Simulation summary

compound  space group  system  theory  remark  result  experiment
HfMoS4  Cm  -  r2SCAN+rVV10  -  calculated band gap 0.00 eV  -
GeC (germanium carbide)  R-3m  at the lattice parameters of SiC  DFT-PBE  -  shear modulus (Hill average) 142.6 GPa; Young's modulus (Hill average) 360.9 GPa; elastic constant C11 510.1 GPa; elastic constant C12 154.2 GPa; elastic constant C13 100.5 GPa; elastic constant C33 579.9 GPa  -
In3AlGa2P6  P31m  -  PET-OMAD-S (machine-learned potential)  -  formation energy -0.30 eV per atom  -
CaCr2CGe  Cmcm  -  DFT-PBE  -  volume 14.8 Å³ per atom  -
Ni3Cu  Cmmm  -  DFT-PBE  -  magnetic moment 0.38 μB per atom  -
TaMoS4  P-6m2  (0001) biaxial strain, ε = +3.6%  PBE+D3(BJ)  -  lattice constant a 3.341 Å; lattice constant c 11.90 Å; density 5.847 g/cm³; mean distance to the nearest neighbour 2.461 Å; shortest distance from Ta to its first shell of neighbours 2.477 Å; longest distance from Ta to its first shell of neighbours 2.477 Å  -
ilmenite-type lithium niobate  R-3  -  DFT-PBEsol  -  calculated smallest direct gap 3.975 eV  LiNbO3 (R3c): smallest direct gap 4.3 eV (single crystal, 298 K, direct transition)
HfTaN2  P4/mmm  -  PW91  doubtful: it includes the strain energy of another functional's geometry  formation energy -1.50 eV per atom  -
Tl5Te3  I4/mcm  -2% biaxial strain in the (100) plane  DFT-PBEsol  -  density of states within about 0.4 eV of the Fermi level 0.299 states/eV per atom; energy relative to the unstrained cell 4.925 meV/atom; mean in-plane stress, positive in tension -1.318 GPa  -
Ba2CdOsO6  Fm-3m  at a pressure of 3 GPa  DFT (LDA)  -  magnetic moment 0.17 μB per atom  -
Ni2AuSn  Fm-3m  -  DFT-PBEsol  -  bulk modulus 174 GPa  -
BeCl2 (beryllium chloride)  P-3m1  -  rev-vdW-DF2  -  bulk modulus 35 GPa  -
GeS (germanium monosulfide)  -  nanosheet, -1.5% uniaxial strain along the shortest lattice vector  HSE06@PBE  -  electron affinity 3.13 eV  -
ZrW2N3  C2/m  -  DFT-PBE  -  density of states within about 0.4 eV of the Fermi level 0.516 states/eV per atom  -
ScAlGa2O6  R3  -  SevenNet-l3i5 (machine-learned potential)  -  formation energy -2.52 eV per atom  -
wurtzite indium phosphide  -  +1.5% uniaxial deformation along [0001]  PBE0  -  calculated smallest direct gap 1.830 eV  InP (P63mc): band gap 1.42 eV (nanostructure, 300 K, photoluminescence)